compound & symmetry & case & method & result & measured \\
\hline
NiIrSi4 & #123 & - & GGA-PBEsol & lowest q = 0 optical phonon frequency ν_opt (minus sign if imaginary) 130.1 cm-1 & - \\
fluorite-type platinum dialuminide & #225 & ε = -3.6% along [001], all other strain components zero & r²SCAN & lowest q = 0 optical phonon frequency ν_opt (minus sign if imaginary) 255.3 cm-1 & - \\
Cr4NbHf & #216 & (110) biaxial strain, ε = +3% & MACE-MPA-0 (machine-learned potential) & lowest q = 0 optical phonon frequency ν_opt (minus sign if imaginary) 131.0 cm-1 & - \\
BiTaNa2O6 & #146 & - & GGA-PBEsol & lowest q = 0 optical phonon frequency ν_opt (minus sign if imaginary) 41.06 cm-1; direction-averaged optical dielectric constant 5.954; polarization-averaged long-wavelength refractive index 2.440 & - \\
aluminum orthoniobate & #119 & - & r²SCAN & lowest q = 0 optical phonon frequency ν_opt (minus sign if imaginary) 177.7 cm-1; lattice thermal conductivity (κxx + κyy + κzz)/3 at 300 K 15.24 W/m-K; κL perpendicular to c at 300 K 17.75 W/m-K; c-axis lattice thermal conductivity at 300 K 10.23 W/m-K; average lattice thermal conductivity of the isotopically pure crystal at 300 K 15.25 W/m-K & AlNbO4 (C2/m): thermal conductivity = 2 W/(m K) (polycrystal, 90.6% dense, 298 K, laser flash with DSC heat capacity) \\
calcium dioxide & #63 & - & GGA-PBEsol & lowest q = 0 optical phonon frequency ν_opt (minus sign if imaginary) 27.78 cm-1 & - \\
Sn2MgBeAs4 & #82 & - & r²SCAN & lowest q = 0 optical phonon frequency ν_opt (minus sign if imaginary) 74.11 cm-1 & - \\
CuAl & Pm-3m & +1.6% biaxial strain in the (001) plane & DFT-LDA & lowest q = 0 optical phonon frequency ν_opt (minus sign if imaginary) 254.1 cm-1 & - \\